DFT results

CoNi5 (Cmmm), (100)-oriented surface, 10.4 Å slab / HSEsol (remark: doubtful: the run may have ended in a false, metastable or unconverged electronic or spin state) / electron work function: 4.48 eV
Ni2GeO4 (I41/amd) / PBEsol+DMFT / largest long-lived d-shell local moment in the paramagnetic state: 1.871 Bohr magnetons / largest instantaneous d-shell moment m_inst: 1.905 Bohr magnetons
CoPdCuSn (P3m1), Ni substituting for Co, 1 in 9 / r2SCAN / D(E) averaged from about 0.4 eV below to about 0.4 eV above EF: 0.839 states/eV per atom
MnScBiFeO6 (R3) / PBEsol / E_f: -1.92 eV/atom
LaFeCoB2 (I-4m2), (100) surface, 7.3 Å film / r2SCAN+rVV10 / electron work function: 3.94 eV
HfCrS2Te2 (P2/m) / rev-vdW-DF2 / magnetic moment: 0.41 μB/atom
Ca2Au3InAl4 (P-4m2), germanium dopant on an indium site (Ge_In), sublattice concentration 1/4 / HSE06 / D(E) averaged from about 0.4 eV below to about 0.4 eV above EF: 0.327 states/eV per atom
HfSn2S4Se2 (C2/m), sheet, 3-layer stack / PET-OMat-S+D3(BJ) (machine-learned potential) / energy of cleavage: 0.36 J/m^2
ordered In0.5Ga0.5Bi (C2/m), (110)-oriented surface, 8.5 Å slab / HSE06 (remark: doubtful) / D(E) averaged from about 0.2 eV below to about 0.2 eV above EF: 0.421 states/eV per atom
beta-W, substitutional lutetium impurity (Lu_W) (12-fold site), sublattice concentration 1/32 / r2SCAN / lattice parameter a: 5.074 Å / average distance from the impurity site to the 12 nearest atoms: 2.901 Å / volumetric strain based on volume per atom: 1.282 %
ordered MnAs0.5Sb0.5 (P-6m2), (11-20)-oriented surface, 5.6 Å slab / HSE06 / computed Eg: 0.00 eV
Ru2Ir9Co (P4/mmm), Ga substituting for Co, 1 in 4 / r2SCAN (remark: doubtful: it includes the strain energy of another functional's geometry) / substitution energy E_sub: -0.79 eV
AgSn2InTe4 (P2/m), neutral silver interstitial (Ag_i), 32-site supercell, all Δμ = 0 relative to the elemental phases / r2SCAN / defect formation energy: 1.05 eV
Zn3Ga5 (R-3m), neutral Zn vacancy, 32-atom cell / PBEsol (remark: doubtful) / D(E) averaged from about 0.4 eV below to about 0.4 eV above EF: 0.373 states/eV per atom
Mo2WPt6Cu2Ni (Amm2) / OFR2 (remark: doubtful: it includes the strain energy of another functional's geometry) / ΔE_mix vs. Cmmm Mo2WPt6Cu3 and Cmmm Mo2WPt6Ni3: 6.739 meV/atom
SnSi4 (Cm), Ge substituting for Si (site 2 of 5), 1 in 24 / HISS / computed largest gap near EF: 0.773 eV / computed highest occupied to lowest unoccupied eigenvalue gap: 0.773 eV
ordered Mg0.5Hg0.5PbSe2 (I-42m) / r2SCAN / highest phonon frequency at q = 0 for the cell used in the calculation: 253.2 cm⁻¹
ordered Cs0.5Rb1.5CuAs (Pm), tin dopant on an arsenic site (Sn_As) (9-fold site), 12.5% Sn doping / r2SCAN / total spin magnetic moment of the cell: 1 Bohr magnetons / highest spin magnetic moment among all atomic sites: 0.140 Bohr magnetons
Ti2FePtSb2 (I-42d) / LDA (remark: doubtful) / directional harmonic mean hole mass ⟨1/mh*⟩⁻¹: 0.689 m0
ordered W0.75Mo0.25 (I4/mmm), (100)-oriented surface, 4.5 Å slab / r2SCAN / mean NN distance: 2.573 Å / film thickness (nucleus to nucleus): 2.143 Å / smallest interatomic separation: 2.564 Å
A15 Nb3Al / LAK / E_f: -0.26 eV/atom [experiment: formation enthalpy -77 kJ/mol (powder, 298 K, Knudsen effusion vapour pressure)]
MgSc2Pd3 (P-3m1), (10-10)-oriented surface, 7.9 Å slab / PBEsol / D(E) averaged from about 0.2 eV below to about 0.2 eV above EF: 0.710 states/eV per atom
Hf2TiS2Se4 (C2/m), sheet, number of layers: 1 / HSE06+D3 / mean NN distance: 2.547 Å / vertical distance between the top and bottom atoms: 3.123 Å / lattice parameter a: 3.639 Å / lattice parameter b: 18.90 Å
BiTeO4 (Cc), neutral oxygen-site vacancy (V_O) (site 8 of 8), supercell of 24 atoms / r2SCAN / maximum displacement of a host atom from its unrelaxed position: 0.615 Å